Calculated properties

Task: estimate the PBEsol result for titanium orthosilicate (Cmmm).
Answer: atomic volume 9.1 A^3/atom

Task: estimate the PBEsol result for W3Mo2Si10 (C2/m) (+1% uniaxial strain parallel to [010]).
Answer: atomic volume 13.4 A^3/atom

Task: estimate the PBE result for KLaAl2Ge2 (Pmm2).
Answer: atomic volume 25.5 A^3/atom

Q: What does LDA give for N2OI (R-3m)?
A: The atomic volume is 15.0 A^3/atom.

Q: What does PBEsol give for TaNbC (P3m1) (-3% equibiaxial strain in (11-20))?
A: The atomic volume is 13.2 A^3/atom.

Task: estimate the r²SCAN+D3(BJ) result for W4S5Se3 (Cm) (ordering with Cm symmetry, 25% of pairs unlike).
Answer: atomic volume 18.9 A^3/atom

Task: estimate the PBE result for CuAu-I GaAlAs2.
Answer: atomic volume 23.6 A^3/atom

Task: estimate the GFN1-xTB (tight binding) result for TlTi5S8 (C2/m) (+1.2% equibiaxial strain in (001)).
Answer: atomic volume 17.9 A^3/atom

Task: estimate the GFN1-xTB (tight binding) result for TaW3S8 (Pmm2) (at 4 GPa).
Answer: atomic volume 15.9 A^3/atom

Task: estimate the PW91 result for cubic hafnia (Fm-3m).
Answer: atomic volume 11.0 A^3/atom
In experiments on it, the volume is 11.15 Å³/atom (diffraction).

Task: estimate the SevenNet-l3i5 (machine-learned potential) result for Ga4AlAs3Sb2 (Cm) (-1.6% equibiaxial strain in (001)).
Answer: atomic volume 25.6 A^3/atom

Q: What does BLYP give for NbV2MoS6 (R3) (+1% equibiaxial strain in (0001)) (remark: doubtful: it relaxed to a cell whose proportions differ from the given one's by over 8%)?
A: The atomic volume is 18.8 A^3/atom.